DFT results

| crystal | symmetry | system | lab value | method | remark | result |
|---|---|---|---|---|---|---|
| defect chalcopyrite Hg2SnSe4 | No. 82 | - | - | DFT-HSE06 | - | hole Fermi surface complexity factor (HSE06) 0.8; smallest eigenvalue of the HSE06 hole effective mass tensor 0.56 m_e; largest principal hole effective mass (HSE06) 0.80 m_e; smallest HSE06-calculated vertical energy distance from the hole band to the next band near the VB edge 0.07 eV; assured HSE06 complexity factor for holes 0.8; assured m*_DOS,h (HSE06) 0.55 m_e |
| Ca3GaN3 | No. 176 | C substitutional on N (CN) | - | the study of a defect (r2SCAN+rVV10, against HSE06's band edges) | - | ΔEf of the defect at midgap under optimal growth conditions for its formation 2.38 eV |
| Tl3GeTe3 | P-1 | - | density = 7.61 g/cm³ (experimental density, not X-ray) | DFT-r2SCAN | - | density ρ 7.13 g cm⁻³; E_compound − E_competing phases -18 meV per atom; cohesive energy (E_coh) 2.73 eV/atom |
| Ti5GeSb2 | I4/mcm | (101) surface | - | the study of adsorption in HSE06+D4 (starting from r2SCAN's structures) | - | HSE06+D4 adsorption energy of hydrogen -1.49 eV; HSE06+D4 adsorption energy of nitrogen -3.66 eV; hydrogen adsorption energy minus nitrogen adsorption energy using HSE06 with the D4 dispersion correction 2.17 eV |
| SrSmGa3O7 | No. 35 | - | - | the study of doping limits (r2SCAN, against HSE06's band edges) | - | n-type doping limit below the conduction band minimum 1.33 eV |
| Rb3Br2Cl | P4/mmm | - | - | DFT-HSE06 | - | theoretical direct gap Eg^dir 5.65 eV; theoretical band gap including spin-orbit coupling 5.47 eV |
| Sn5Te6 | No. 166 | - | - | DFT-HSE06 | - | net magnetization 0.0 μB per atom |
| CdBe4Te5 | No. 119 | Cu substitutional on Be (CuBe) | - | r2SCAN+rVV10, against HSE06's band edges | - | acceptor charge transition level referenced to the VBM 0.46 eV; min(ET − EV, EC − ET) for the deepest defect level 0.46 eV |
| Zr5ZnSn3 | No. 193 | - | - | DFT-r2SCAN | - | density ρ 7.60 g cm⁻³; cohesive energy (E_coh) 5.06 eV/atom; N(EF) 0.669 per eV per atom |
| monoclinic GaTe | C2/m | - | - | vdW-DF3-opt2 | - | theoretical band gap of the free-standing monolayer 1.39 eV |
| Sr2ScWO6 | No. 148 | - | - | r2SCAN+U | - | theoretical direct gap Eg^dir 1.46 eV |
| V5Ga2C3 | No. 166 | neutral vacant Ga site (Va_Ga), at the Ga-rich extreme | - | DFT (LDA) | - | defect formation energy 2.5 eV |
| Sr2Zn5Si3 | P4mm | (101) surface | - | DFT-r2SCAN | - | r²SCAN adsorption energy E_ads of molecularly adsorbed NH3 -0.81 eV |
| NiIrP | No. 62 | - | - | DFT-r2SCAN | - | formation enthalpy -0.4 eV/atom |
| Pd15AgSn4 | No. 123 | (115) surface | - | DFT-r2SCAN | on (115), nearest to Pd | H2O dissociation barrier relative to the adsorbed molecule at the r2SCAN level 1.12 eV; r²SCAN barrier height Eb for dissociative chemisorption of gaseous H2O 0.75 eV; r²SCAN co-adsorption energy of adjacent H2O fragments -0.23 eV; r2SCAN transition-state energy for H2O dissociation 0.745 eV |
| La3Ni4Si4 | No. 71 | - | band gap = 0 eV (a metal, no gap) | DFT-r2SCAN | - | theoretical bandgap energy 0.0 eV |
| In2SiF6 | Fm-3m | - | - | PBE0 | - | theoretical direct gap Eg^dir 5.60 eV; density ρ 3.86 g cm⁻³; E_compound − E_competing phases 8 meV per atom |
| Gd7Ir2Te2 | No. 44 | - | - | r2SCAN+rVV10 | - | formation enthalpy -1.0 eV/atom |
| V2Te2O9 | No. 43 | - | - | DFT-r2SCAN | - | density ρ 4.80 g cm⁻³; E_compound − E_competing phases -2 meV per atom; cohesive energy (E_coh) 4.86 eV/atom |
| Mg8Zn8Si16SbAs31 | No. 1 | - | - | r2SCANh | - | theoretical band gap including spin-orbit coupling 1.83 eV; density ρ 4.16 g cm⁻³; E_compound − E_competing phases 20 meV per atom |
| Nb3W5 | No. 166 | (11-23) surface | - | DFT-r2SCAN | - | surface energy per unit area 3.4 J/m2 |
| La2Au | No. 62 | (001) surface | - | DFT-r2SCAN | - | WF 2.6 eV |
| CuMg2AlSe4 | No. 31 | - | - | DFT-r2SCAN | - | bulk modulus 58 GPa |
| CuIn3P2Te2 | No. 115 | - | - | DFT-HSE06 | - | theoretical direct gap Eg^dir 0.81 eV |
| SrAlSi5O2N7 | No. 1 | - | - | DFT-r2SCAN | - | density ρ 3.27 g cm⁻³; E_compound − E_competing phases 21 meV per atom; cohesive energy (E_coh) 5.99 eV/atom |
| MgB12C2 | No. 6 | - | - | DFT-HSE06 | - | theoretical direct gap Eg^dir 2.40 eV |
| BiInO3 | Pna21 | (110) surface | - | DFT-r2SCAN | - | ionisation energy 5.6 eV |
| Dy2Sc3S6 | No. 12 | - | - | DFT-r2SCAN | - | elongation of the Wulff shape 1.02; degree of flatness of the equilibrium particle shape 1.002; percentage of total facet area from the dominant form in the equilibrium morphology 66 %; surface energy weighted by Wulff facet area fractions 0.64 J/m2; formation energy of a 5-nanometer particle -2.156 eV/atom; particle sphericity from the Wulff construction 0.81 |
| Ca2Zn5Si | Cmcm | - | - | DFT-r2SCAN | - | volume per atom 19 A^3/atom |
| Sr2ScTaO6 | No. 14 | - | - | DFT-r2SCAN | - | formation enthalpy -3.5 eV/atom |
| GeBrF | No. 62 | - | - | r2SCAN+rVV10 | - | bulk modulus 16 GPa |
| CsYHgTe3 | Cmcm | (011) surface | - | r2SCAN+rVV10 | - | surface energy per unit area 0.4 J/m2 |